Calculated properties

We ran MACE-MPA-0 (machine-learned potential) on rhombohedral Ag4 Co1 Ni3 (R3m) (remark: without LO-TO splitting) and found that its maximum zone-center phonon frequency (no LO-TO splitting) is 246 1/cm.
We ran SevenNet-0 (machine-learned potential) on triclinic Ag2 Cd1 Ga2 S8 Zn3 (P1) (-1.5% uniaxial strain parallel to [010]) and found that its strain energy per atom is 0.868 meV/atom and its applied uniaxial stress (σ > 0 for tension) is -0.836 GPa.
We ran r²SCAN on tetragonal As1 Cs2 P1 Sr2 (P4mm) (-2.25% biaxial strain parallel to (001)) and found that its mean atomic volume is 39.3 Å^3/atom.
We ran PET-OMat-S (machine-learned potential) on MgK2SiTeSe3 (Cm) (remark: without LO-TO splitting) and found that its maximum zone-center phonon frequency (no LO-TO splitting) is 393 1/cm.
We ran SOGGA on tetragonal Fe3 La2 Sb4 Zn1 (P-4m2) and found that its net magnetization is 0.23 μ_B/atom.
We ran mBEEF on rhombohedral Cd4 Pb1 Te5 (R-3m) and found that its theoretical energy band gap is 0.00 eV.
When rhombohedral As1 Bi1 Lu4 Sb2 (R3m) (30% unlike-species pairs, R3m ordering) is calculated with PET-OMAD-S (machine-learned potential) (remark: doubtful: it relaxed to a cell whose proportions differ from the given one's by over 8%), the polycrystalline shear modulus in the Voigt-Reuss-Hill approximation is 19.77 GPa, the modulus of elasticity (Hill average) is 52.75 GPa, the highest Γ-point phonon frequency of the simulation cell is 153.4 1/cm, the E_rel (reference: R-3m ordering, 40% unlike pairs) is -0.570 meV/atom, the VRH Poisson's ratio is 0.334 and the longitudinal sound velocity vl (polycrystalline) is 2.878 km s⁻¹.
When Al6GaP4As3 (R3m) is calculated with r²SCAN, the ρ is 3.208 g/cm³, the mean distance to the closest neighbouring atom is 2.390 angstrom, the lattice parameter along the a axis is 3.930 angstrom, the cell length c is 67.36 angstrom and the ⟨dNN⟩ (Al site, 4-fold coordination) is 2.403 angstrom.
We ran PBE0 on BaCu2S2 (I4/mmm) (+1.5% uniaxial strain along [110]) and found that its theoretical energy band gap is 1.61 eV. In the lab, unstrained BaCu2S2 (phase not stated) shows a band gap of 2.3 eV.
When hexagonal Ge1 Mg1 Zn1 (P6₃/mmc) is calculated with r²SCAN (remark: doubtful), the D(E) averaged from about 0.2 eV below to about 0.2 eV above EF is 0.109 states/eV per atom.
We ran HSE06 on rhombohedral Hf2 Ni1 Pt1 Si2 (R3m) and found that its theoretical energy band gap is 1.19 eV.
When TaNb2VN4 (Pmm2) is calculated with PET-MAD-S 1.6 (machine-learned potential), the enthalpy of formation is -1.35 eV atom⁻¹.
We ran HSE06 on orthorhombic Ge2 Pb1 Si5 (Pmm2) (external pressure of 4 GPa) and found that its theoretical direct band gap is 0.630 eV.
We ran PET-OMat-S (machine-learned potential) on HfPbO4 (Cmmm) and found that its mean atomic volume is 13.7 Å^3/atom.
We ran LDA on 3R-TaS₂ (R3m) (under biaxial strain of +1% in the (0001) plane, other dimensions fixed) and found that its D(E) averaged from about 0.2 eV below to about 0.2 eV above EF is 0.787 states/eV per atom, its average electron speed at the Fermi level is 2.767 10⁵ m/s, its strain energy per atom is 3.268 meV/atom and its average in-plane normal stress (+ tensile, − compressive) is 2.753 GPa.
When cubic Bi1 Rh1 Se1 (P2₁3) (external pressure of 6 GPa) is calculated with GGA-PBEsol, the theoretical energy band gap is 0.31 eV.
When GeS2 (P63/mmc) is calculated with r2SCAN+D3(BJ), the D(E) averaged from about 0.2 eV below to about 0.2 eV above EF is 0.379 states/eV per atom and the structural energy difference relative to the P3121 form is 424.2 meV/atom.
When tetragonal Be1 Ru1 Si1 (I4mm) is calculated with GGA-PBEsol, the mean atomic volume is 11.1 Å^3/atom.
When γ-TaNO is calculated with HSE06, the theoretical energy band gap is 3.38 eV. In the lab, TaNO (C2/m) shows a band gap of 2.03 eV (powder, optical).
We ran LDA on tetragonal O (I4/mmm) (external pressure of 4 GPa) and found that its D(E) averaged from about 0.2 eV below to about 0.2 eV above EF is 0.327 states/eV per atom and its average electron speed at the Fermi level is 6.427 10⁵ m/s.
When monoclinic Au4 Cd1 Hf1 (C2/m) is calculated with HISS, the mean atomic volume is 18.5 Å^3/atom.
When rhombohedral KNbO₃ (R3m) (+2% biaxial strain parallel to (10-10)) is calculated with GGA-PBEsol, the lowest ω_opt(Γ) (< 0 if imaginary) is 134.1 1/cm, the ⟨ε∞⟩ is 5.252 and the n∞ (orientational average) is 2.292. Experiment gives unstrained KNbO3 (Amm2) an electronic permittivity of 4.69 and a refractive index of 2.33 (at 633 nm).
We ran WC on tetragonal Mg1 Pb1 Se2 (P4/mmm) and found that its mean atomic volume is 25.6 Å^3/atom.
When MnPd2Co3 (C2/m) is calculated with MACE-MPA-0 (machine-learned potential), the lowest ω_opt(Γ) (< 0 if imaginary) is 87.49 1/cm.
We ran r²SCAN on monoclinic Pt2 S8 Sn1 Zr1 (C2/m) and found that its electron effective mass m* is 0.39 m_e.
We ran r²SCAN on Sc2Al3P3S3 (Pmm2) and found that its ρ is 2.293 g/cm³, its mean distance to the closest neighbouring atom is 2.338 angstrom, its lattice parameter along the a axis is 3.934 angstrom, its b-axis lattice constant is 12.07 angstrom, its cell length c is 5.489 angstrom and its ⟨dNN⟩ (Sc site, 4-fold coordination) is 2.477 angstrom.
When BaScSiF (P4/nmm) is calculated with GGA-PBEsol, the K0 is 44 GPa.
We ran GGA-PBEsol on orthorhombic Al1 Mo5 (Cmmm) and found that its D(E) averaged from about 0.2 eV below to about 0.2 eV above EF is 0.800 states/eV per atom, its polycrystalline shear modulus in the Voigt-Reuss-Hill approximation is 95.24 GPa, its modulus of elasticity (Hill average) is 252.2 GPa, its VRH Poisson's ratio is 0.324, its longitudinal sound velocity vl (polycrystalline) is 6.292 km s⁻¹ and its polycrystalline shear wave velocity is 3.209 km s⁻¹.
When orthorhombic Bi1 O6 P1 Sr2 (Cmc2₁) is calculated with r²SCAN, the mean atomic volume is 15.9 Å^3/atom.
When K2CaTa2O7 (I4/mmm) is calculated with LDA, the electron effective mass m* is 0.41 m_e.
When tetragonal Fe1 Ir1 Si2 Y1 (I-4m2) (under biaxial strain of +2% in the (001) plane, other dimensions fixed) is calculated with HSE06, the D(E) averaged from about 0.2 eV below to about 0.2 eV above EF is 0.284 states/eV per atom, the strain energy per atom is 15.88 meV/atom and the average in-plane normal stress (+ tensile, − compressive) is 7.808 GPa.
When rhombohedral Al2 As3 In3 N2 (R3m) is calculated with GGA-PBEsol, the mean atomic volume is 20.5 Å^3/atom.